MoWSe3Te (P3m1, trigonal) / rev-vdW-DF2 / atomic volume 22 Å^3/atom
Mo3ZrCr4N8 (Cm, monoclinic), -3.6% uniaxial strain along [010] / PBEsol / atomic volume 9 Å^3/atom
In2Ag (I4/mmm, tetragonal), started as Fmmm / rev-vdW-DF2 / atomic volume 23 Å^3/atom; vs measured: In2Ag (I4/mcm): volume 22.17 Å³/atom (diffraction)
PbSi2 (Cm) / PBE / atomic volume 26 Å^3/atom